Calculated properties

Compound & Space group & System & experiment & Theory & Remark & Result \\
\hline
MgAl2Te4 & Ama2 & - & - & MACE-MPA-0 (machine-learned potential) & - & lowest optical phonon at the zone centre (negative if imaginary) 36.77 cm⁻¹ \\
AgCuPS4 & I-4 & -0.75% biaxial strain in the (001) plane & - & r2SCAN meta-GGA & - & volume 21 Å³ per atom \\
monoclinic CrV3P4 & #6 & -1% biaxial strain in the (001) plane & - & DFT (PBEsol) & doubtful: the average over energy may be far from the value at the Fermi level itself, and can even change the other way & density of states within about 0.2 eV of the Fermi level 0.565 states/eV per atom \\
Sr2IrPt & R3m & on the lattice of Sr2IrNi & - & vdW-DF3-opt1 & - & density of states within about 0.2 eV of the Fermi level 1.023 states/eV per atom; mean Fermi velocity 3.254 10⁵ m/s \\
tetragonal Nb4Ru4CN3 & #107 & - & - & HSE06 hybrid DFT & - & density of states within about 0.4 eV of the Fermi level 0.356 states/eV per atom \\
monoclinic SnGe3Se3Te & #6 & +2.4% biaxial strain in the (001) plane & - & r²SCAN+rVV10 & - & mean electron effective mass 0.27 electron masses \\
monoclinic Na2CuF4 & #14 & -1.2% biaxial strain in the (010) plane & - & DFT (PBEsol) & - & largest spin moment on one atom 0.707 μB; energy relative to the unstrained cell 1.236 meV/atom; mean in-plane stress, positive in tension -1.000 GPa \\
tetragonal NbAu6Zn & #123 & - & - & r2SCAN meta-GGA & - & density of states within about 0.2 eV of the Fermi level 0.430 states/eV per atom \\
tetragonal Au4Ag4Si & #139 & - & - & HSE06 hybrid DFT & doubtful: it relaxed to a cell whose proportions differ from the given one's by over 8% & density of states within about 0.2 eV of the Fermi level 0.213 states/eV per atom \\
LaBi & Fm-3m & - & a = 6.579 Å (NaCl type) & DFT (PBEsol) & - & density 8.197 g/cm³; mean distance to the nearest neighbour 3.278 Å; lattice constant a 6.557 Å; mean distance from the La site to its 6 nearest neighbours 3.278 Å \\
cubic ZrMnRhGe & #216 & - & - & BEEF-vdW & without LO-TO splitting & highest zone-center phonon frequency 220 cm⁻¹ \\
monoclinic Fe5B2 & #15 & - & - & DFT (PBEsol) & - & longitudinal speed of sound in a polycrystal 7.001 km/s; transverse speed of sound in a polycrystal 3.814 km/s; elastic Debye temperature 603.6 K \\
monoclinic Ga6As5Sb & #6 & - & - & CAM-B3LYP & - & calculated smallest direct gap 3.181 eV; median energy of the optical transitions 7.069 eV \\
monoclinic HfNbSnS6 & #8 & - & - & PBEsol+DMFT & - & largest lasting moment of a d shell in the paramagnet 0.194 μB; largest instantaneous moment of a d shell 1.668 μB; mass enhancement of the quasiparticles 1.107 \\
tetragonal HfTa3Mo4 & #123 & - & - & PET-OMat-S (machine-learned potential) & - & lowest optical phonon at the zone centre (negative if imaginary) 92.23 cm⁻¹ \\
rhombohedral Pb2SeTe & #166 & - & - & GFN1-xTB (tight binding) & - & energy relative to the Imma order -28.11 meV/atom \\
Ir2ZnAl & P4/mmm & - & - & r2SCAN meta-GGA & doubtful & density of states within about 0.4 eV of the Fermi level 0.264 states/eV per atom \\
trigonal WSn4C5 & #156 & - & - & PET-MAD-S 1.6 (machine-learned potential) & - & volume 15 Å³ per atom \\
Ag2HgSiS2Te2 & C2 & - & - & r2SCAN meta-GGA & - & calculated band gap 0.6 eV \\
Au2InSb & P4/mmm & - & - & SevenNet-l3i5 (machine-learned potential) & - & volume 24 Å³ per atom \\
monoclinic ZrHf2GeO8 & #8 & - & - & DFT-LDA & - & calculated smallest direct gap 3.897 eV \\
cubic Cd3In & #221 & +2.4% biaxial strain in the (001) plane, other dimensions held & - & WC & - & density of states within about 0.2 eV of the Fermi level 0.383 states/eV per atom; mean Fermi velocity 13.10 10⁵ m/s; energy relative to the unstrained cell 10.28 meV/atom; mean in-plane stress, positive in tension 2.718 GPa \\
monoclinic TaRuCu3Pt & #8 & Cm order with 42% unlike pairs & - & r2SCAN meta-GGA & - & calculated band gap 0.0 eV \\
orthorhombic WO3 & #60 & -2% biaxial strain in the (001) plane & unstrained WO3 (phase not stated): band gap = 2.7 eV (indirect, approximate) & HSEsol & - & calculated band gap 2.7 eV \\
monoclinic CaV2O6 & #12 & -1.5% uniaxial strain along [010], other dimensions held & - & DFT (PBEsol) & - & energy relative to the unstrained cell 2.018 meV/atom; uniaxial stress, positive in tension -2.656 GPa \\
HgZn5S5Se & P3m1 & -0.8% uniaxial strain along [0001] & - & DFT-LDA & - & calculated smallest direct gap 0.975 eV \\
tetragonal MgPt2Ni & #123 & spins alternating (001) planes & - & HSEsol & - & density of states within about 0.4 eV of the Fermi level 0.331 states/eV per atom; largest spin moment on one atom 1.240 μB \\
orthorhombic Sc3Hf2NbIr6 & #65 & - & - & r2SCAN meta-GGA & - & formation energy -0.9 eV per atom \\
tetragonal BaRh2Ge2 & #139 & - & - & r2SCAN meta-GGA & - & formation energy -0.8 eV per atom \\
monoclinic C4H10Cl2N10Zn & #15 & +3.6% biaxial strain in the (001) plane & - & ωB97X & - & calculated band gap 10.4 eV \\
tetragonal V2FeNi3 & #123 & on the lattice of Mn2FeNi3 & - & DFT (PBEsol) & - & density of states within about 0.2 eV of the Fermi level 0.830 states/eV per atom; spin polarisation near the Fermi level 1.85 %; largest spin moment on one atom 2.271 μB; magnetocrystalline anisotropy (positive for an easy axis) 0.027 meV/atom; magnetocrystalline anisotropy per volume (positive for an easy axis) 0.403 MJ/m³; orbital moment of the most magnetic element 0.047 μB \\
1T-WSe2 & - & - & WSe2 (P63/mmc): volume = 20.26 Å³/atom (diffraction) & GFN1-xTB (tight binding) & - & volume 18 Å³ per atom \\